First-principles data

Measurements on LiAu3 (Pm-3m) find a volume of 15.68 Å³/atom (diffraction). WC gives L12 LiAu₃ a volume of 16 Å³/atom.
r2SCAN gives TiTaGe2 (P4/mmm) a volume of 16 Å³/atom.
When LiBr (Fm-3m) is measured, the volume is 20.81 Å³/atom (diffraction). PET-MAD-S 1.6 (machine-learned potential) gives NaCl-type lithium bromide a volume of 20 Å³/atom.
In the lab, unstrained HfW2 (Fd-3m) shows a volume of 18.16 Å³/atom (diffraction). PET-OMat-S (machine-learned potential) gives cubic Laves phase HfW₂ (+3% strain applied along the [111] axis) a volume of 19 Å³/atom.
PBE+D3 predicts that K₅RbS₆ (#38) has a volume of 31 Å³/atom.
PBEsol gives ordered Ga₀.₅Al₀.₅As₀.₅Sb₀.₅ (#156) (pressure: 1 GPa) a volume of 25 Å³/atom.
In experiments on MnO (Fm-3m), the volume is 10.98 Å³/atom (diffraction). PBE gives manganese monoxide (#131) (remark: not the ground state) a volume of 12 Å³/atom.
PET-OMat-S+D3(BJ) (machine-learned potential) gives ordered MgBr₁.₅I₀.₅ (#156) a volume of 28 Å³/atom.
Experiment gives TiO2 (P42/mnm) a volume of 10.41 Å³/atom (diffraction). r2SCAN predicts that titania (#154) has a volume of 20 Å³/atom.
PBE predicts that Ti₂Si (#166) has a volume of 18 Å³/atom.
PBEsol gives Sn₄C₃Ge (#156) ((112̄0) in-plane biaxial strain of -0.75%) a volume of 18 Å³/atom.
In the lab, SiO2 (P6422) shows a volume of 13.23 Å³/atom (diffraction). rigid-ion Morse (force field) predicts that SiO2 (P6422) has a volume of 14 Å³/atom.
r2SCAN+D3(BJ)-ATM predicts that ordered LiInSe₀.₅S₁.₅ (#5) has a volume of 23 Å³/atom.
LDA predicts that Cd₂Ga₂O₅ (#164) has a volume of 11 Å³/atom.
PET-OMat-S (machine-learned potential) predicts that Ta₃FeS₆ (#182) (-1% strain applied along the [0001] axis) has a volume of 17 Å³/atom.
optB88-vdW predicts that ScSbSe₂Te (#160) has a volume of 28 Å³/atom.
PBE predicts that Ga2CO (P3m1) has a volume of 13 Å³/atom.
PET-OMAD-S (machine-learned potential) gives ordered CdAl₁.₅Ga₀.₅S₄ (#5) a volume of 22 Å³/atom.
Experiment gives unstrained Sc3CoC4 (Immm) a volume of 11.11 Å³/atom (293 K, diffraction). PBE predicts that Sc₃CoC₄ (#71) ((001) in-plane biaxial strain of +2%) has a volume of 11 Å³/atom.
PBEsol+D3(BJ) predicts that ordered Cd₀.₂₅Hg₀.₂₅Zn₀.₅S (#156) has a volume of 22 Å³/atom.
rev-vdW-DF2 gives TaMoSeSTe₂ (#156) a volume of 23 Å³/atom.
PET-MAD-S 1.6 (machine-learned potential) predicts that hafnium oxysulfide (#198) has a volume of 15 Å³/atom.
PBE+D3(BJ) gives AgIn (#187) a volume of 20 Å³/atom.
PBEsol predicts that ordered InP₀.₅As₀.₅ (#160) (+1% strain applied along the [112̄0] axis) has a volume of 27 Å³/atom.
In the lab, PbTiO3 (P4mm) shows a volume of 12.67 Å³/atom (158 K, diffraction). PBE gives PbTiO3 (Amm2) a volume of 13 Å³/atom.
rev-vdW-DF2 gives InB4Sb5 (R3m) a volume of 21 Å³/atom.
Experiment gives BaGe (Cmcm) a volume of 32.45 Å³/atom (diffraction). PBE predicts that barium monogermanide (#194) (starting prototype: wurtzite) has a volume of 49 Å³/atom.
PET-MAD-S 1.6 (machine-learned potential) predicts that IrCoGe (#194) has a volume of 13 Å³/atom.
PBEsol predicts that GeScInSe₄ (#119) (-3% strain applied along the [001] axis) has a volume of 23 Å³/atom.
PBE+U predicts that HgNiAs2O7 (C2/c) has a volume of 15 Å³/atom.
PET-MAD-S 1.6 (machine-learned potential) predicts that ordered ZnS₀.₂₅Se₀.₇₅ (#8) has a volume of 22 Å³/atom.
PBEsol predicts that CaY₂CrO₆ (#148) (pressure: 8 GPa) has a volume of 12 Å³/atom.